Computed values

VHO in P4/mmm by r²SCAN -> largest atomic moment 0.80 μB, magnetisation 0.00 T, size of the spin polarisation at Fermi level 0.0 %, lead of parallel spins over the best other order -117 meV per magnetic atom
Co2MnAl in Fm-3m by r²SCAN -> largest atomic moment 2.86 μB, magnetisation 1.06 T, size of the spin polarisation at Fermi level 37 %, lead of parallel spins over the best other order 40 meV per magnetic atom; vs experiment: saturation magnetisation 0.988 T (bulk)
Mn(NH$_{3}$)$_{2}$Cl$_{2}$ in C2/m by r²SCAN+rVV10 -> largest atomic moment 4.19 μB, magnetisation 0.00 T, lead of parallel spins over the best other order -9 meV per magnetic atom
BaFeF5 in P21 by r²SCAN -> largest atomic moment 3.97 μB, magnetisation 0.00 T, lead of parallel spins over the best other order -40 meV per magnetic atom
CuCdO$_{2}$ in P2$_{1}$/m by r²SCAN -> largest atomic moment 0.52 μB, magnetisation 0.00 T, lead of parallel spins over the best other order -101 meV per magnetic atom
Ba2YOsO6 in Fm-3m by GGA-PBE -> largest atomic moment 1.24 μB, magnetisation 0.00 T, lead of parallel spins over the best other order -108 meV per magnetic atom; vs experiment: ordered moment 1.65 μB (for Os, at 3.5 K, by neutron diffraction, on a powder)
Ti$_{5}$Hg$_{3}$Ga in P6$_{3}$/mcm by GGA-PBE -> largest atomic moment 0.16 μB, magnetisation 0.08 T, size of the spin polarisation at Fermi level 11 %, lead of parallel spins over the best other order 0.9 meV per magnetic atom
Be2VF7 in Imma by r²SCAN+U (remark: the magnetic order is undecided) -> largest atomic moment 1.55 μB, magnetisation 0.10 T, lead of parallel spins over the best other order 0.0 meV per magnetic atom
Th$_{3}$Co$_{4}$Si$_{4}$ in Immm by GGA-PBE -> largest atomic moment 0.35 μB, magnetisation 0.03 T, size of the spin polarisation at Fermi level 12 %, lead of parallel spins over the best other order 0.0 meV per magnetic atom
Cs$_{4}$Rb$_{2}$Np$_{2}$O$_{9}$ in Cmmm by r²SCAN -> largest atomic moment 0.99 μB, magnetisation 0.00 T, lead of parallel spins over the best other order -11 meV per magnetic atom
MnOsF$_{6}$ in R$\bar{3}$ by r²SCAN -> largest atomic moment 4.15 μB, magnetisation 0.33 T
Rb2MnF5 in P4/mmm by r²SCAN+rVV10 -> largest atomic moment 3.22 μB, magnetisation 0.00 T, lead of parallel spins over the best other order -60 meV per magnetic atom; vs experiment: ordered moment 3.3 μB (for Mn, give or take 0.1, by neutron diffraction, on a powder)
NaTlPdF$_{6}$ in P$\bar{3}$1c by r²SCAN -> largest atomic moment 1.40 μB, magnetisation 0.00 T, lead of parallel spins over the best other order -11 meV per magnetic atom
Li2Co3I8 in R-3m by r²SCAN+U -> largest atomic moment 2.64 μB, magnetisation 0.00 T, lead of parallel spins over the best other order -3 meV per magnetic atom
Co$_{3}$NiH$_{2}$ in P$\bar{3}$m1 by r²SCAN+rVV10 -> largest atomic moment 1.78 μB, magnetisation 1.48 T, size of the spin polarisation at Fermi level 63 %, lead of parallel spins over the best other order 42.9 meV per magnetic atom
CsFeTiO$_{4}$ in I$\bar{4}$ by r²SCAN+U -> largest atomic moment 3.76 μB, magnetisation 0.00 T, lead of parallel spins over the best other order -8 meV per magnetic atom
Mg$_{3}$Cr$_{3}$V$_{2}$S$_{8}$ in C2 by r²SCAN -> largest atomic moment 3.37 μB, magnetisation 0.00 T, lead of parallel spins over the best other order -114 meV per magnetic atom
Ca$_{6}$Bi$_{2}$As in P$\bar{6}$2m by r²SCAN -> largest atomic moment 0.19 μB, magnetisation 0.13 T, size of the spin polarisation at Fermi level 99 %, lead of parallel spins over the best other order 92 meV per magnetic atom
cubic perovskite AgNiF$_{3}$ in Pm$\bar{3}$m by HSE06+D3 -> largest atomic moment 1.74 μB, magnetisation 0.00 T
CuF$_{2}$ in P4$_{2}$/n by r²SCAN+D4 -> largest atomic moment 0.74 μB, magnetisation 0.00 T, lead of parallel spins over the best other order -22 meV per magnetic atom; vs experiment: CuF2 (monoclinic distorted rutile, P21/c): ordered moment 0.75 μB (for Cu, neutron powder diffraction)
GaAl$_{2}$CrO$_{6}$ in R3 by r²SCAN+U -> largest atomic moment 2.43 μB, magnetisation 0.00 T, lead of parallel spins over the best other order -2.2 meV per magnetic atom
Mg3Mn3V2S8 in P-3m1 by r²SCAN -> largest atomic moment 4.33 μB, magnetisation 0.00 T, lead of parallel spins over the best other order -124.9 meV per magnetic atom
V(HF$_{2}$)F$_{2}$ in C2/c by r²SCAN -> largest atomic moment 1.54 μB, magnetisation 0.31 T
Eu$_{2}$HfO$_{4}$Cl$_{2}$ in I4/mmm by r²SCAN (remark: the magnetic order is undecided) -> largest atomic moment 5.97 μB, magnetisation 0.00 T, lead of parallel spins over the best other order 0.0 meV per magnetic atom